Simulation summary

spinel ZnTi2O4 / LDA / density of states N(E) averaged over approximately E_F ± 0.4 eV 0.566 states/eV per atom
BaHg2 (Imma) / HSE / density of states N(E) averaged over approximately E_F ± 0.4 eV 0.639 states/eV per atom / Hill shear modulus 6.62 GPa / E_Hill 18.03 GPa / ν (Hill average) 0.362 / longitudinal sound speed in the polycrystalline material 1.812 km/s / speed of sound (shear waves, polycrystal) 0.842 km/s
EuGaSi (P63/mmc), on the lattice of EuGaGe / GGA-PBEsol / density of states N(E) averaged over approximately E_F ± 0.4 eV 2.235 states/eV per atom / spin polarisation in the vicinity of the Fermi level 83.16 % / highest spin moment of any atom 6.511 μ_B
CrPt (P4/mmm), [001] axis strained by -3%, remaining dimensions unchanged / LDA / density of states N(E) averaged over approximately E_F ± 0.4 eV 1.051 states/eV per atom / highest spin moment of any atom 1.490 μ_B [lab value: unstrained CrPt (CuAu (L1_0) type, P4/mmm): ordered moment = 2.24 μB (for Cr, 298 K, neutron diffraction)]
CrAu4 (I4/m), uud spin arrangement / GGA-PBEsol / density of states N(E) averaged over approximately E_F ± 0.4 eV 0.500 states/eV per atom / spin polarisation in the vicinity of the Fermi level 11.19 % / highest spin moment of any atom 3.461 μ_B / energy relative to the ferromagnetically initialized state -25.57 meV per Cr atom [lab value: CrAu4 (Au4X structure, I4/m): ordered moment = 3.2 μB (for Cr, literature magnetic measurement)]
CrNi2Al3 (P4/mmm), +2% biaxial (001) strain at constant perpendicular cell length / GGA-PBEsol (remark: not the ground state) / density of states N(E) averaged over approximately E_F ± 0.4 eV 0.626 states/eV per atom / highest spin moment of any atom 2.066 μ_B / E_strained − E_unstrained 8.754 meV/atom / average of the two in-plane principal stresses (tension taken as positive) 5.677 GPa
Ge4Si5C3 (P3m1), ε_biax = +0.8% in the (0001) plane / LAK / density of states N(E) averaged over approximately E_F ± 0.4 eV 0.071 states/eV per atom
VSnPtSe6 (Cm), ferromagnetic / rVV10 / density of states N(E) averaged over approximately E_F ± 0.4 eV 0.528 states/eV per atom / spin polarisation in the vicinity of the Fermi level 48.85 % / highest spin moment of any atom 1.346 μ_B
AgAu7CuSn2 (Cm), uniaxial [100] strain of -1.5% / HSEsol / density of states N(E) averaged over approximately E_F ± 0.4 eV 0.268 states/eV per atom
Cr2B (Fddd) / MN12-L (remark: doubtful: the average over energy may be far from the value at the Fermi level itself, and can even change the other way) / density of states N(E) averaged over approximately E_F ± 0.4 eV 0.695 states/eV per atom
Cr2VNb2N5 (P1), P1 site ordering / GAM / density of states N(E) averaged over approximately E_F ± 0.4 eV 0.534 states/eV per atom / spin polarisation in the vicinity of the Fermi level 38.12 % / highest spin moment of any atom 2.914 μ_B
Ti5CrMn6 (Immm), uniaxial [010] strain of +1.5% / BEEF-vdW / density of states N(E) averaged over approximately E_F ± 0.4 eV 1.003 states/eV per atom
ζ-MnZn13 / vdW-DF-cx / density of states N(E) averaged over approximately E_F ± 0.4 eV 0.295 states/eV per atom / spin polarisation in the vicinity of the Fermi level -12.56 % / highest spin moment of any atom 1.361 μ_B
ordered Mo0.5W0.5Pt2Si3 (Pm) / GGA-PBEsol / density of states N(E) averaged over approximately E_F ± 0.4 eV 0.210 states/eV per atom
Ge3Sc2Se3Te3 (R3m), at 1 GPa / rev-vdW-DF2 / density of states N(E) averaged over approximately E_F ± 0.4 eV 0.251 states/eV per atom
MgSiB4 (Pmmm) / TM / density of states N(E) averaged over approximately E_F ± 0.4 eV 0.169 states/eV per atom
Au6Sn5 (C2/c), ε_biax = -0.75% in the (001) plane / GGA-PBEsol (remark: doubtful: the k-mesh, or the interpolation on it, may be too coarse) / density of states N(E) averaged over approximately E_F ± 0.4 eV 0.364 states/eV per atom
Al6N3P2As (Pmm2) / GGA-PBEsol / density of states N(E) averaged over approximately E_F ± 0.4 eV 0.150 states/eV per atom
Pd3Ni3Ag2AuGa6 (R3) / GGA-PBEsol / density of states N(E) averaged over approximately E_F ± 0.4 eV 0.465 states/eV per atom
In3Al3P5Sb (P3m1), +3% biaxial (10-10) strain at constant perpendicular cell length / GGA-PBEsol / density of states N(E) averaged over approximately E_F ± 0.4 eV 0.117 states/eV per atom / E_strained − E_unstrained 20.21 meV/atom / average of the two in-plane principal stresses (tension taken as positive) 4.239 GPa
C14H18Ag2Cl4As2 (C2/m) / r2SCAN+D3(BJ) / density of states N(E) averaged over approximately E_F ± 0.4 eV 0.078 states/eV per atom
FeWP2 (P-6m2) / LAK (remark: doubtful: the average over energy may be far from the value at the Fermi level itself, and can even change the other way) / density of states N(E) averaged over approximately E_F ± 0.4 eV 0.568 states/eV per atom
FeCoAl2 (I41/amd) / GGA-PBEsol / density of states N(E) averaged over approximately E_F ± 0.4 eV 0.775 states/eV per atom / spin polarisation in the vicinity of the Fermi level -37.17 % / Hill shear modulus 117.7 GPa / E_Hill 293.3 GPa / maximum phonon frequency at Γ (simulation cell) 407.9 1/cm / highest spin moment of any atom 0.527 μ_B
Mo6MnFeAl4C4 (Cm), [010] axis strained by +2.4%, remaining dimensions unchanged / GGA-PBEsol / density of states N(E) averaged over approximately E_F ± 0.4 eV 0.559 states/eV per atom / spin polarisation in the vicinity of the Fermi level -18.93 % / highest spin moment of any atom 1.601 μ_B / E_strained − E_unstrained 7.390 meV/atom / stress along the uniaxial loading direction (positive for tension) 7.708 GPa
Ni2Si (Pnma), uniaxial [010] strain of -1% / GGA-PBEsol / density of states N(E) averaged over approximately E_F ± 0.4 eV 0.410 states/eV per atom / E_strained − E_unstrained 0.747 meV/atom / stress along the uniaxial loading direction (positive for tension) -2.403 GPa
Ti2NbCu6Al3 (P4/mmm), -1.5% biaxial strain in the (001) plane / HSE / density of states N(E) averaged over approximately E_F ± 0.4 eV 0.381 states/eV per atom / spin polarisation in the vicinity of the Fermi level 1.16 % / highest spin moment of any atom 0.851 μ_B / E_strained − E_unstrained 2.213 meV/atom / average of the two in-plane principal stresses (tension taken as positive) -2.049 GPa
Fe3Ir2PdNi6 (Pmm2), cell parameters taken from Fe3Co2PdNi6 / HSE12s (remark: doubtful: it relaxed to a cell whose proportions differ from the given one's by over 8%) / density of states N(E) averaged over approximately E_F ± 0.4 eV 0.344 states/eV per atom / spin polarisation in the vicinity of the Fermi level -33.97 % / highest spin moment of any atom 3.798 μ_B
CuWS4 (P2/c), P = 6 GPa / WC / density of states N(E) averaged over approximately E_F ± 0.4 eV 0.472 states/eV per atom
ScWO4 (I41/a), cell parameters taken from LuWO4 / r²SCAN (remark: doubtful: the average over energy may be far from the value at the Fermi level itself, and can even change the other way) / density of states N(E) averaged over approximately E_F ± 0.4 eV 0.459 states/eV per atom
Sn5Ge10Pb (P3m1), ε_biax = +2% in the (0001) plane / optB88-vdW / density of states N(E) averaged over approximately E_F ± 0.4 eV 0.123 states/eV per atom
Sc8TeSe3 (I4mm) / GGA-PBEsol / density of states N(E) averaged over approximately E_F ± 0.4 eV 0.913 states/eV per atom
La12Zn3Al (P4/mmm) / r2SCAN+SOC / density of states N(E) averaged over approximately E_F ± 0.4 eV 1.196 states/eV per atom